Simulation summary

Formula, Space group, Case, Theory, Remark, Calculated bandgap [eV], experiment
AgInS2, No. 33, "(010) slab, 12.3 Å film", SCAN, -, 1.4, "bulk AgInS2 (Pna21): band gap = 1.98 eV (300 K, polarized electroreflectance)"
YAl3O6, R3, -, PBE0, -, 7.8, -
NaLaHf2O6, I-42m, -, HSE03, -, 5.4, -
Al3As5In3P, No. 8, -, HSE06@PBE, -, 1.4, -
Li2TaNbS6, R3, -, PBEsol, -, 0.6, -
GeHf2Ni2Si, No. 115, -, GW (G₀W₀@PBE), -, 1.2, -
MoP, No. 187, "(11-20) slab, 6.5 Å film", PBEsol, -, 0.0, "bulk MoP (P-6m2): band gap = 0 eV (a metal, no gap)"
Ga2PSb, No. 156, -, HSE06, -, 0.0, -
Mg4CdO5, Immm, "(010) surface, 8.8 Å film", HSE06, -, 3.5, -
CaF2, Fm-3m, -, HSE06@PBE, -, 9.5, band gap = 11.8 eV
YScN2, P4/mmm, "(110) surface, 9.4 Å film", PBE, doubtful: so small a gap may close between the k-points, 0.1, -
MgHgSeTe, R3m, "(11-20) surface, 8.9 Å film", WC, -, 1.5, -
Sn3SiS4Se4, P1, -, PBE0@PBE, -, 3.2, -
CuSe, -, "(110)-oriented slab, about 8 Å thick, with O for the outermost Se", r2SCAN, -, 0.0, -
HfS4Zr, No. 12, "2D slab, 1 layer", LDA, -, 1.0, -
Al2Cu3Ni3, No. 166, "(11-20) slab, 4.1 Å film", r²SCAN+rVV10, -, 0.0, -
TiNbC2, R-3m, "(11-20) surface, 6.2 Å film", LDA, -, 0.0, -
MgZnSSe, I212121, -, PBE, -, 2.3, -
rock-salt PbTe, Fm-3m, "(001) surface, 19.3 Å film", HSE06, -, 1.4, "bulk PbTe (cubic, Fm-3m): band gap = 0.31 eV (298 K)"
Rb2LiInCl6, Fm-3m, -, HSE06@PBE, -, 4.4, -
In3La, No. 221, "(111) slab, 11.1 Å film", vdW-DF-C09, -, 0.0, "bulk In3La (Pm-3m): band gap = 0 eV (a metal, no gap)"
Al2Ga2SSeTe2, -, 2D slab, PBE0@PBE, -, 3.0, -
RuPt, P-6m2, -, LDA, -, 0.0, -
AlAsInSb, No. 156, "(11-20) slab, 4.3 Å film", PBE, -, 1.6, -
GeSi5W3, No. 5, "(001) slab, 19.9 Å film", PBEsol, -, 0.0, -
AlGa2P2Sb, -, "(11-20)-oriented slab, about 8 Å thick (on the ordered crystal's own axes)", PBEsol, -, 0.8, -
O2Zr, No. 137, "(100) slab, 9.0 Å film", PBEsol, -, 3.0, "bulk O2Zr (tetragonal, P42/nmc): band gap = 5.8 eV"
zincblende CdSe, No. 216, "(110) slab, 6.5 Å film", HSE06@PBE, -, 2.3, "bulk CdSe (sphalerite, F-43m): band gap = 1.7 eV (300 K, direct)"
GeO8Si3, No. 5, -, PBE, -, 4.7, -
GaP, -, "(110) slab, 15.4 Å film", PBEsol, -, 1.0, GaP (F-43m): band gap = 2.24 eV (p-type)
InSb, -, "(110) slab, 9.1 Å film", PBE, -, 0.8, "bulk InSb (ZnS type, F-43m): band gap = 0.17 eV (298 K)"
C2GeSi, -, 2D slab, GFN1-xTB (tight binding), -, 2.5, -